At the r2SCAN+rVV10 level, Cs2KBP2 (No. 12) shows a rms displacement along one axis at 298 K (Cs) of 0.188 Å, a rms displacement along one axis at 298 K (K) of 0.191 Å, a rms displacement along one axis at 298 K (B) of 0.154 Å and a rms displacement along one axis at 298 K (P) of 0.181 Å.
Experiment gives CuInMo2O8 (C2/c) a volume of 11.46 Å³/atom (diffraction). According to r2SCAN, CuInMo2O8 (C2/c) has a volume of 11 Å³/atom.
According to r2SCAN + spin-orbit coupling, mobile holes (h⁺) in IrSbAs (No. 14) (remark: The undoped crystal's own electrons and holes change the coefficient by 10 μV/K or more up to 10¹⁸ per cm³ at 900 K, and the second set's often at heavier doping and lower temperature too. Those values hang on the gap, and on giving electrons and holes the same relaxation time. r2SCAN usually makes a gap too narrow. HSE06 gives these bands a gap of 1.22 eV) has a highest power factor over relaxation time (300 K) of 20 ×10¹⁰ W/(m K² s), a highest power factor over relaxation time (600 K) of 53 ×10¹⁰ W/(m K² s) and a highest power factor over relaxation time (900 K) of 76 ×10¹⁰ W/(m K² s).
At the r2SCAN level, Al3O3(PO4) (R3m) (at 300 K) shows a median free path (heat carriers) of 49 nm, a median speed (heat carriers) of 4.6 km/s and a median lifetime (heat carriers) of 8.8 ps.
At the r2SCAN level, Zr4GaN2 (zirconium gallium nitride) (No. 63) shows a phonon energy below which half of the resistivity at 77 K lies of 17 meV.
At the r2SCAN level, α-gallium trifluoride shows a thermal expansion at 300 K (a) of 28.0 ppm/K, a thermal expansion at 300 K (b) of 28.0 ppm/K and a thermal expansion at 300 K (c) of 1.9 ppm/K.
At the r2SCAN+rVV10 level, CsGdCdTe3 (Cmcm) shows a nearest neighbours (Cd–Te) of 2.79 Å, a nearest neighbours (Gd–Te) of 3.14 Å and a nearest neighbours (Cs–Te) of 3.81 Å.
According to HSE06 + spin-orbit coupling, n-type carriers in AgGa5Te8 (silver gallium telluride) (No. 5) has a Seebeck coefficient at 300 K (doping 1e+18 per cm³) of -266 μV/K, a Seebeck coefficient at 300 K (doping 1e+19 per cm³) of -117 μV/K and a Seebeck coefficient at 300 K (doping 1e+20 per cm³) of -51 μV/K.
According to r2SCAN, LaYO2Se (No. 11) (T = 300 K) has a lattice thermal conductivity (a) of 3.6 W/(m K), a lattice thermal conductivity (b) of 8.5 W/(m K) and a lattice thermal conductivity (c) of 5.2 W/(m K).
At the HSE06 + spin-orbit coupling level, electrons in HgGa4P4Se (R3m) shows a highest power factor over relaxation time (300 K) of 16 ×10¹⁰ W/(m K² s), a highest power factor over relaxation time (600 K) of 53 ×10¹⁰ W/(m K² s) and a highest power factor over relaxation time (900 K) of 96 ×10¹⁰ W/(m K² s).
At the r2SCAN + spin-orbit coupling level, n-type carriers in Cu2InGaTe4 (copper indium gallium telluride) (No. 82) (remark: The undoped crystal's own electrons and holes change the coefficient by 10 μV/K or more up to 10¹⁸ per cm³ at 900 K, and the second set's often at heavier doping and lower temperature too. Those values hang on the gap, and on giving electrons and holes the same relaxation time. r2SCAN usually makes a gap too narrow. HSE06 gives these bands a gap of 1.00 eV) shows a highest power factor over relaxation time (300 K) of 9.1 ×10¹⁰ W/(m K² s), a highest power factor over relaxation time (600 K) of 31 ×10¹⁰ W/(m K² s) and a highest power factor over relaxation time (900 K) of 55 ×10¹⁰ W/(m K² s).
At the r2SCAN level, LuCOB (No. 8) (remark: signs depend on the cell's orientation) shows a piezoelectric stress coefficient (e31) of 0.31 C/m², a piezoelectric stress coefficient (e32) of 0.57 C/m², a piezoelectric stress coefficient (e33) of -0.19 C/m² and a piezoelectric stress coefficient (e35) of -0.16 C/m².
According to r2SCAN + spin-orbit coupling, Na2UO4 (Pbam) has a undoped conductivity over relaxation time (900 K) of 9.6e-05 ×10¹⁸ per Ω m s.
According to r2SCAN, aluminium hydride (No. 58) has a mean on site force constant (Al) of 238 N/m and a mean on site force constant (H) of 91 N/m.
Experimentally, Li2GeO3 (Cmc21) has a refractive index of 1.7 (at 589 nm). According to HSE06, Li2GeO3 (Cmc21) has an electronic permittivity of 2.77, a refractive index of 1.67, a birefringence of 0.032, a reflectance below the gap of 0.062 and an electronic polarisability of 5.62 Å³ per formula unit.
According to HSE06 + spin-orbit coupling, holes in Y2TiSnO7 (Imma) has a Seebeck coefficient at 300 K (doping 1e+18 per cm³) of 527 μV/K, a Seebeck coefficient at 300 K (doping 1e+19 per cm³) of 338 μV/K, a Seebeck coefficient at 300 K (doping 1e+20 per cm³) of 204 μV/K and a Seebeck coefficient at 300 K (doping 1e+21 per cm³) of 121 μV/K.
At the r2SCAN and r2SCAN+rVV10 level, C3H4AgN3 (No. 33) (remark: signs depend on the cell's orientation) shows an electrons' part of the Pockels coefficient (r51) of 0.53 pm/V, an electrons' part of the Pockels coefficient (r13) of 0.43 pm/V, an electrons' part of the Pockels coefficient (r42) of -0.30 pm/V, an electrons' part of the Pockels coefficient (r23) of -0.24 pm/V and an electrons' part of the Pockels coefficient (r33) of -0.11 pm/V.
According to HSE06 + spin-orbit coupling, mobile holes (h⁺) in intermetallic TaMnCoAl (No. 216) has a Seebeck coefficient at 300 K (doping 1e+18 per cm³) of 492 μV/K, a Seebeck coefficient at 300 K (doping 1e+19 per cm³) of 298 μV/K, a Seebeck coefficient at 300 K (doping 1e+20 per cm³) of 132 μV/K and a Seebeck coefficient at 300 K (doping 1e+21 per cm³) of 66 μV/K.
At the r2SCAN + spin-orbit coupling level, Zn3InGaO6 (zinc indium gallium oxide) (No. 160) shows a undoped carriers of each sign (900 K) of 4.7e+15 per cm³.
At the r2SCAN level, Y3O3S (No. 148) shows a rms displacement along one axis at 0 K (Y) of 0.035 Å, a rms displacement along one axis at 0 K (O) of 0.054 Å and a rms displacement along one axis at 0 K (S) of 0.048 Å.
At the r2SCAN + spin-orbit coupling level, electrons in Y4Al4O11 (P1) shows a highest power factor over relaxation time (300 K) of 6.9 ×10¹⁰ W/(m K² s), a highest power factor over relaxation time (600 K) of 15 ×10¹⁰ W/(m K² s) and a highest power factor over relaxation time (900 K) of 18 ×10¹⁰ W/(m K² s).
According to r2SCAN, V4Fe2Si5 (vanadium iron silicide) (No. 72) has a rms displacement at 298 K (V, a) of 0.059 Å, a rms displacement at 298 K (V, b) of 0.060 Å, a rms displacement at 298 K (V, c) of 0.068 Å, a rms displacement at 298 K (Fe, a) of 0.078 Å, a rms displacement at 298 K (Fe, b) of 0.061 Å and a rms displacement at 298 K (Fe, c) of 0.054 Å.
According to r2SCAN, NdNiP (neodymium nickel phosphide) (No. 194) has a formation energy of -1.3 eV/atom.
At the r2SCAN level, BiMgRuO6 (bismuth magnesium ruthenium oxide) (No. 163) shows a mean phonon frequency (Bi) of 135 cm-1, a mean phonon frequency (Mg) of 245 cm-1, a mean phonon frequency (Ru) of 263 cm-1 and a mean phonon frequency (O) of 430 cm-1.